Calculated properties

HfSSe (space group Cm), sheet, 1 layer; HSE06@PBE; calculated band gap: 1.51 eV
tetragonal W<sub>4</sub>Ag (space group No. 139), (110)-oriented surface, 6.8 Å film; PBEsol; calculated band gap: 0.00 eV
LaYNb2O8 (space group C2); LAK; calculated band gap: 4.17 eV
ThTe3 (space group P21/m), sheet, 1 layer; HSE06; calculated band gap: 1.47 eV
cubic Na<sub>3</sub>PS<sub>4</sub>; PBE0@PBE; calculated band gap: 4.10 eV; vs experimental value: Na3PS4 (P-421c): band gap 4.05 eV (powder, UV-vis diffuse reflectance)
tetragonal SnS<sub>2</sub> (space group No. 122), (110)-oriented surface, 11.7 Å film; HSE06@PBE; calculated band gap: 2.64 eV; vs experimental value: bulk SnS2 (hexagonal, P-3m1): band gap 2.3 eV
orthorhombic CsCuO (space group No. 63), (100)-oriented surface, 11.8 Å film; rev-vdW-DF2; calculated band gap: 0.54 eV
Mo3ReS8 (space group Pm), sheet, 2 layers; PBE; calculated band gap: 0.00 eV
Ni2CuIn3 (space group Cmmm); revPBE; calculated band gap: 0.00 eV
monoclinic InGa<sub>4</sub>PSb<sub>4</sub> (space group No. 8), (010)-oriented surface, 6.4 Å film; PBEsol+D3(BJ) (remark: doubtful: the gap is so narrow that the bands may be crossed or inverted); calculated band gap: 0.13 eV
monoclinic Na<sub>2</sub>TaSbO<sub>6</sub> (space group No. 14); PBE (remark: doubtful); calculated band gap: 2.72 eV
rhombohedral RbO<sub>3</sub>Cl (space group No. 160), (11-20)-oriented surface, 9.1 Å film; PBEsol; calculated band gap: 4.75 eV
trigonal CdZn<sub>2</sub>Te<sub>3</sub> (space group No. 156); HSE06@PBE; calculated band gap: 1.46 eV
CoFe (space group R-3m), (11-20) surface, 5.0 Å film; PBEsol; calculated band gap: 0.00 eV; vs experimental value: bulk CoFe (phase not stated): band gap 0 eV (metallic, no gap)
zinc-blende SnGe, (110)-oriented surface, 6.5 Å film, hydrogen-capped; r2SCAN; calculated band gap: 1.24 eV
monoclinic Cd<sub>2</sub>Hg<sub>2</sub>Mg<sub>3</sub>ZnSe<sub>8</sub> (space group No. 8); LDA; calculated band gap: 0.72 eV
Mn3CoIr2Ge6 (space group Cmmm); LDA; calculated band gap: 0.00 eV
InSb, (110) film, about 9 Å thick, with P for the outermost Sb; HSE06@PBE; calculated band gap: 0.81 eV
As2S3 (space group P21/c), sheet, 2 layers; PBE+D3(BJ); calculated band gap: 1.71 eV; vs experimental value: bulk As2S3 (monoclinic, P21/c): band gap 2.5 eV
monoclinic Hf<sub>6</sub>C<sub>5</sub> (space group No. 12), (110)-oriented surface, 9.4 Å film; PBE; calculated band gap: 0.00 eV
orthorhombic GeHf<sub>2</sub>O<sub>6</sub> (space group No. 21); PBE; calculated band gap: 4.27 eV
Zr2Si (space group I4/mcm), (100) surface, 9.8 Å film; PBEsol; calculated band gap: 0.00 eV; vs experimental value: bulk Zr2Si (tetragonal, I4/mcm): band gap 0 eV (metallic, no gap)
orthorhombic Ga<sub>3</sub>AlP<sub>4</sub> (space group No. 25); PBEsol; calculated band gap: 1.55 eV
monoclinic HfTiO<sub>4</sub> (space group No. 14); r2SCAN; calculated band gap: 2.47 eV; vs experimental value: HfTiO4 (orthorhombic, Pbcn): optical gap 3.42 eV (film, as deposited, indirect allowed transition, XPS Hf:Ti 0.48:0.52, optical absorption)
rhombohedral NaLiNb<sub>2</sub>O<sub>6</sub> (space group No. 146); PBE0@PBE; calculated band gap: 5.76 eV
In3PSb2 (space group P3m1), (11-20) surface, 6.7 Å film; PBEsol; calculated band gap: 0.30 eV
wurtzite SiC; PBE; calculated band gap: 2.30 eV; vs experimental value: band gap 3.3 eV (2H, indirect)
orthorhombic GeSiO<sub>4</sub> (space group No. 31); PBE+D3(BJ); calculated band gap: 2.64 eV
rock-salt PbTe, (001)-oriented surface, 12.9 Å film; PBEsol; calculated band gap: 1.01 eV; vs experimental value: bulk PbTe (Fm-3m): band gap 0.31 eV (direct)
monoclinic K<sub>4</sub>AgAuAs<sub>2</sub> (space group No. 12); PBEsol; calculated band gap: 1.03 eV
tetragonal TiRu<sub>2</sub>Cu (space group No. 123), (110)-oriented surface, 4.3 Å film; PBEsol; calculated band gap: 0.00 eV
monoclinic CdZnCl<sub>4</sub> (space group No. 12), atomically thin sheet, 1 layer; PBE+D3(BJ); calculated band gap: 4.10 eV